{"compound": "Mg2WRe2O12", "space_group": "Pbcn", "method": "DFT (r2SCAN)", "average volume per atom [Å3/atom]": 17}
{"compound": "Ba2HfSbO6", "space_group": "Cmmm", "method": "DFT (r2SCAN)", "theoretical density [g/cm³]": 7.46, "formation energy ΔEcp relative to the most competing phases [meV per atom]": 67, "cohesion energy [eV atom⁻¹]": 5.91}
{"compound": "YIn2", "space_group": "P63/mmc", "method": "DFT (r2SCAN)", "theoretical density [g/cm³]": 6.99, "cohesion energy [eV atom⁻¹]": 3.51, "DOS(EF) [per eV per atom]": 0.497}
{"compound": "MoSeS (molybdenum sulfoselenide)", "space_group": "P-6m2", "method": "HSE06+D3", "calculated energy gap [eV]": 1.1, "measured": "MoSeS (Janus 1H monolayer, P3m1): optical gap = 1.75 eV (monolayer, 77 K, photoluminescence)"}
{"compound": "InGa2AlSb4", "space_group": "Pmn21", "method": "hybrid DFT (HSE06)", "calculated direct gap Eg^dir [eV]": 0.82}
{"compound": "YFeSi", "space_group": "P4/nmm", "method": "DFT (PBE)", "net spin moment [μB/atom]": 0.0}
{"compound": "MgHgIn", "space_group": "Pnma", "method": "r²SCAN, from the optical spectrum", "plasma frequency of the conduction electrons [eV]": 6.99}
{"compound": "Tl2FeIF4", "space_group": "P21/c", "method": "DFT (r2SCAN)", "formation enthalpy [eV atom⁻¹]": -2.0}
{"compound": "CaP3 (calcium triphosphide)", "space_group": "P-1", "method": "DFT (r2SCAN)", "frequency of the highest optical mode at q = 0 neglecting LO–TO splitting [cm⁻¹]": 462, "lowest optical phonon frequency [cm⁻¹]": 88, "ν(Ca) for oscillation in unison with its own images [cm⁻¹]": 171}
{"compound": "SbSeCl", "space_group": "C2/m", "method": "r²SCAN+D4", "net spin moment [μB/atom]": 0.0}
{"compound": "ordered In0.75Ga0.25N", "space_group": "P-43m", "method": "DFT (r2SCAN)", "theoretical density [g/cm³]": 6.76, "cohesion energy [eV atom⁻¹]": 3.84}
{"compound": "RbGe3NbO9", "space_group": "P-6c2", "system": "gap: G0W0", "method": "the Bethe-Salpeter equation (on r²SCAN's bands)", "S1 exciton binding energy (BSE) [eV]": 1.582, "energy offset ΔE of the lowest optically bright exciton from the lowest singlet state [meV]": 0.000, "energy difference ΔE between the first non-dark singlet state and the lowest singlet state [meV]": 0.000, "total oscillator strength of the first bright excitonic transition [per nm³]": 0.25, "f_osc (first bright exciton, optimal polarization) [per nm³]": 0.7, "energy of the lowest singlet exciton relative to the lowest triplet [meV]": 327.8}
{"compound": "SrLaPt2Sb2", "space_group": "Imm2", "method": "DFT (r2SCAN)", "theoretical density [g/cm³]": 9.06, "formation energy ΔEcp relative to the most competing phases [meV per atom]": 26, "cohesion energy [eV atom⁻¹]": 4.89, "DOS(EF) [per eV per atom]": 0.43}
{"compound": "NaHF2", "space_group": "I4/mcm", "method": "r²SCAN, of the electrons alone, at long wavelengths", "refractive index": 1.359, "birefringence δ": 0.040, "measured": "NaHF2 (R-3m): refractive index = 1.331 (at 589 nm, greatest principal value)"}
{"compound": "Rb3Nb2V3O14", "space_group": "P31m", "method": "hybrid DFT (HSE06)", "calculated direct gap Eg^dir [eV]": 3.89}
{"compound": "LaBiS2I2", "space_group": "Pmm2", "method": "r²SCAN+D4", "average volume per atom [Å3/atom]": 38}